DFT results

SnGeSi4N8 [Pm]; DFT-PBEsol; electron band mass: 0.43 m0
PtNbTi2 [Ama2]; DFT (r2SCAN); heat of formation: -0.66 eV per atom
CdO [Fm-3m]; r²SCAN-L; volume: 13.3 Å³ per atom [experimental value: volume 12.94 Å³/atom (diffraction)]
Ru7Nb2 [C2/m]; DFT-PBEsol (remark: doubtful: it relaxed to a cell whose proportions differ from the given one's by over 8%); volume: 14.6 Å³ per atom